DFT results

formula  symmetry  measured  theory  volume [Å³ per atom]
Ga6N2As3Sb  No. 25  -  r²SCAN  19.1
SnSrO3  No. 63  SnSrO3 (Pnma): volume = 13.07 Å³/atom (diffraction)  HSE06  13.2